Calculated properties

[r²SCAN+rVV10] TiTaN2 [#123]: calculated bandgap = 0.00 eV
[HSE06 with spin-orbit coupling] TlAuTe3 [#15]: calculated bandgap = 0.87 eV
[HSE06] AgCuZnGeSe4 [#82]: calculated bandgap = 1.09 eV
[r²SCAN] TaNiB [#63]: calculated bandgap = 0.00 eV
[DD-r²SCANH] Ca3Al2O6 [#161]: calculated bandgap = 7.38 eV
[r²SCANh] Zn12Ge5O20(CO4) [P1]: calculated bandgap = 3.59 eV
[HSE06] ordered MgTe0.6Se0.4 [#119]: calculated bandgap = 3.04 eV
[HSE06] SrCaLaBiO6 [#7]: calculated bandgap = 4.08 eV
[DD-r²SCANH with spin-orbit coupling] Zn3BeTe4 [#215]: calculated bandgap = 2.74 eV
[HSE06] orthorhombic antiperovskite Ba3GeO: calculated bandgap = 0.64 eV [experiment: optical gap = 0.58 eV (at an unstated temperature, by diffuse reflectance, on a polycrystal)]
[HSE06] Cu2InBS4 [#82]: calculated bandgap = 2.46 eV
[r²SCAN] famatinite (Cu3SbS4): calculated bandgap = 0.00 eV [experiment: band gap = 0.74 eV (famatinite, 298 K)]
[HSE06] ordered Sn0.5Ge0.5O2 [#13]: calculated bandgap = 3.62 eV
[HSE06] Cd2GeTe4 [#82]: calculated bandgap = 1.28 eV
[HSE06] NaTl3Se4 [#124]: calculated bandgap = 1.48 eV
[r²SCAN] Nb36OsSi23 [Pmm2]: calculated bandgap = 0.00 eV